crystal	symmetry	case	method	remark	result	experimental value
SnHgCO	R3m	(11-20) slab, 7.2 Å film	r²SCANh	-	electron affinity (EA) 4.41 eV	-
α-Bi2Pd	C2/m	(001) surface, 11.2 Å film	DFT (PBE)	-	electron work function 4.11 eV	-
InYN2	P4/mmm	-	rev-vdW-DF2	-	volume per atom 14.0 Å^3/atom	-
wurtzite BN	-	(10-10) slab, 8.8 Å film	DFT (PBEsol)	-	electron affinity (EA) 2.70 eV	BN (cubic, F-43m): electron affinity = -0.3 eV
PbTaS2	P63/mmc	Nb substituting for Ta, 12.5% Nb	DFT (PBEsol)	doubtful: differences from other cells or methods may come from unequal k-meshes, smearings or other settings	a-axis lattice constant 3.328 angstrom; unit-cell parameter c 17.77 angstrom; relative change in mean atomic volume 0.259 %	-
RuFeCoSi	F-43m	(110) surface, 4.0 Å film	DFT-LDA	-	magnetic moment 0.99 Bohr magnetons per atom	-
ZrTiSi2	Pmc21	(010) surface, 15.4 Å film	DFT-LDA	-	average DOS within approximately ±0.2 eV of the Fermi level 0.636 states/eV per atom	-
beta-cristobalite SiO2	I-42d	-	r2SCAN meta-GGA	-	calculated maximum gap around the Fermi energy 6.520 eV; calculated energy gap between occupied and unoccupied states 6.520 eV	SiO2 (phase not stated): band gap = 9.0 eV (indirect)
AgZnPt2	P4/mmm	neutral Zn antisite on the Pt site, 32-atom cell	r²SCAN+SOC	-	average DOS within approximately ±0.4 eV of the Fermi level 0.366 states/eV per atom	-
GaInSe2	P63mc	2D form, 3 layers	optB88-vdW	doubtful	ionization potential (IP) 5.36 eV	-
Mg2Si	-	(111) film, about 15 Å thick	HSE06@PBE	-	electron affinity (EA) 2.62 eV	-
ZnMgO2	Pmn21	(100) slab, 9.8 Å film	PET-MAD-S 1.6 (machine-learned potential)	-	specific surface energy 1.35 J m⁻²	-
CaSnPb2	P4/mmm	-	MS2	-	average DOS within approximately ±0.4 eV of the Fermi level 0.443 states/eV per atom	-
Al2In2SiO8	C2/m	-	SevenNet-0 (machine-learned potential)	-	arithmetic mean of the Voigt and Reuss shear moduli 61.65 GPa; Hill-averaged Young's modulus 162.1 GPa; ω_max(Γ) of the simulation cell 811.5 cm-1; νH 0.315; speed of sound (longitudinal, polycrystalline) 6.778 km s⁻¹; transverse sound velocity vt of the polycrystalline aggregate 3.526 km s⁻¹	-
Al4C3	C2/m	neutral Al vacancy (site 2 of 2), under +1.2% of biaxial strain in the (11-20) plane, 28-atom cell	DFT (PBEsol)	-	calculated maximum gap around the Fermi energy 1.663 eV; calculated energy gap between occupied and unoccupied states 0.000 eV	undoped Al4C3 (R-3m): band gap = 2.3 eV (single crystal, optical absorption)
ZnMgSe2	P3m1	-	WC	-	calculated maximum gap around the Fermi energy 1.531 eV; calculated energy gap between occupied and unoccupied states 1.531 eV	-
Sn2GeSTe2	P3m1	(11-20) surface, 4.2 Å film	HSE06 hybrid DFT	-	calculated band gap Eg 1.55 eV	-
SnMoS4	P-6m2	Sb substituting for Sn, 1 in 4	PBE+D3(BJ)	-	substitution energy 0.83 eV	-
L12 Pd3Co	-	-	DFT (PBE)	-	magnetic moment 0.79 Bohr magnetons per atom	Pd3Co (alloy, Fm-3m): saturation moment per atom = 0.85 μB (magnetic induction)
CaN2	I4/mmm	C substituting for N, 1 in 16	DFT (PBEsol)	-	substitution energy 0.44 eV	-
NiAs-type CrTe	-	(10-10) slab, 10.7 Å film	DFT (PBE)	-	specific surface energy 0.42 J m⁻²	-
SnGeSi2O8	P1	-	rigid-ion Morse (force field)	-	elastic Debye temperature θD 301.1 K	-
NbVC2	P-6m2	neutral Nb vacancy, 36-atom cell, from the pure elements	DFT (PBE)	doubtful: it includes the strain energy of another functional's geometry	defect formation energy 3.56 eV	-
Sn3MoS8	R-3m	Sb substituting for S (next to 3 Sn), 1 in 16	DFT (PBE)	-	substitution energy -0.36 eV	-